Calculated properties

| formula | symmetry | system | method | mean atomic volume [Å3/atom] | measured |
|---|---|---|---|---|---|
| In5NP2As2 | R3m, no. 160 | - | DFT (PBE) | 25 | - |
| ordered Al0.5In0.5N | P4/mmm, no. 123 | - | LAK | 11 | - |
| ordered InP0.25As0.75 | P-4m2, no. 115 | - | GFN1-xTB (tight binding) | 28 | - |
| VMoTiN3 | Imm2, no. 44 | P = 9 GPa | DFT (PBEsol) | 9 | - |
| W2FeKO8 | P-3m1, no. 164 | - | PBE+U | 18 | - |
| Ga4InAlP4As2 | Cm, no. 8 | - | GFN1-xTB (tight binding) | 23 | - |
| cubic PbTiO3 | Pm-3m | - | DFT (PBEsol) | 12 | PbTiO3 (P4mm): volume 12.62 Å³/atom (298 K, diffraction) |
| lead(II) hydride | Fm-3m, no. 225 | - | DFT (PBE) | 15 | - |